* LiBO2 (space group P21/c), at 4 GPa: DFT (PBEsol) (remark: without LO-TO splitting) highest optical phonon frequency at Γ 1471 cm-1
* NiCu2Ru (space group P4/mmm): DFT (PBE) (remark: without LO-TO splitting) highest optical phonon frequency at Γ 245 cm-1
* Hf₃SnS₈ (space group P4̄m2): SevenNet-l3i5 (machine-learned potential) (remark: without LO-TO splitting) highest optical phonon frequency at Γ 353 cm-1
* Au₃Cu₄ (space group Imm2): EAM (force field) (remark: doubtful: it relaxed to a cell whose proportions differ from the given one's by over 8%; without LO-TO splitting) highest optical phonon frequency at Γ 222 cm-1
* VNbC₂ (space group P6̄m2): DFT (PBE) (remark: without LO-TO splitting) highest optical phonon frequency at Γ 665 cm-1
* CdI₂, nanosheet, +1.5% in-plane biaxial strain: WC (remark: without LO-TO splitting) highest optical phonon frequency at Γ 150 cm-1
* Rb3La2P3 (space group R-3m): PET-OMAD-S (machine-learned potential) (remark: without LO-TO splitting) highest optical phonon frequency at Γ 364 cm-1
* Hf₂S₃Se, nanosheet, +3% in-plane uniaxial strain perpendicular to the shortest lattice vector: PET-OMat-S+D3(BJ) (machine-learned potential) (remark: without LO-TO splitting) highest optical phonon frequency at Γ 312 cm-1
* GeSi2S6 (space group C222): MACE-MPA-0 (machine-learned potential) (remark: without LO-TO splitting) highest optical phonon frequency at Γ 476 cm-1
* NaCl-type InAs: DFT (r2SCAN) (remark: without LO-TO splitting) highest optical phonon frequency at Γ 114 cm-1; vs measured: InAs (zincblende, F-43m): highest zone-centre phonon 217.4 cm⁻¹ (300 K, polarized micro-Raman)
* Cd₂STe (space group P4̄m2), (110) plane strained biaxially by +0.5%: DFT-LDA (remark: without LO-TO splitting) highest optical phonon frequency at Γ 269 cm-1
* CdHgTe₂ (space group P4̄m2), (100) plane strained biaxially by +2%: Stillinger-Weber (force field) (remark: without LO-TO splitting) highest optical phonon frequency at Γ 190 cm-1
* ottemannite Sn₂S₃, (010) plane strained biaxially by +3%: rVV10 (remark: without LO-TO splitting) highest optical phonon frequency at Γ 289 cm-1
* ZnGeN₂ (space group R3̄m), (101̄0) plane strained biaxially by +1%: PET-OMAD-S (machine-learned potential) (remark: without LO-TO splitting) highest optical phonon frequency at Γ 605 cm-1; vs measured: unstrained ZnGeN2 (Pna21): highest zone-centre phonon 785.9 cm⁻¹ (single crystal, polarized micro-Raman)
* Pt₂AlCu₉ (space group P4/mmm): MACE-MPA-0 (machine-learned potential) (remark: without LO-TO splitting) highest optical phonon frequency at Γ 278 cm-1
* WMo6 (space group Fmmm): EAM (force field) (remark: without LO-TO splitting) highest optical phonon frequency at Γ 282 cm-1